First-principles data

HSE03 predicts that a 2D sheet of TiSn4S5Se5 (Cm) (thickness 1 layer) has a computed smallest direct gap of 1.239 eV. DFT-PBEsol predicts that SrAg2GeS4 (Pmn21) has a computed smallest direct gap of 1.439 eV. DFT-r2SCAN predicts that the (110) surface of PbO2 (I4/m) (15.9 Å film) has a computed smallest direct gap of 0.954 eV. DFT-HSE06 predicts that the CaY2Te3(11-20) surface (P-3m1) (film 4.4 angstroms in thickness) has a computed smallest direct gap of 0.293 eV. HSE06+D3(BJ) predicts that HfZr2S3Se3 (Cm) has a computed smallest direct gap of 1.627 eV. DFT-PBEsol predicts that Ba2AuP (R3m) has a computed smallest direct gap of 0.858 eV. DFT-HSE06 gives the ordered In0.6Al0.4As0.8Sb0.2(010) surface (Imm2) (film 6.4 angstroms in thickness) a computed smallest direct gap of 1.090 eV. HSEsol+SOC gives the (010) surface of LuBiO4 (C2/c) (10.9 Å film) a computed smallest direct gap of 2.541 eV. DFT-HSE06 predicts that the ordered Mg0.25Cd0.75Se0.25Te0.75(11-20) surface (P3m1) (film 4.5 angstroms in thickness) has a computed smallest direct gap of 3.162 eV. DFT-r2SCAN predicts that the In3N2P(100) surface (Imm2) (film 7.4 angstroms in thickness) has a computed smallest direct gap of 1.060 eV. DFT-HSE06 gives the (010) surface of Rb2ZrCl4Br2 (C2/m) (7.2 Å film) a computed smallest direct gap of 4.617 eV. Experimentally, bulk Rb2ZrCl4Br2 (alloy, Fm-3m) has an optical gap of 3.78 eV (optical band gap). HISS predicts that the CuNbO3(010) surface (P-1) (film 18.0 angstroms in thickness) has a computed smallest direct gap of 2.762 eV. Measurements on bulk CuNbO3 (C2/m) find a smallest direct gap of 2.09 eV (powder, diffuse reflectance).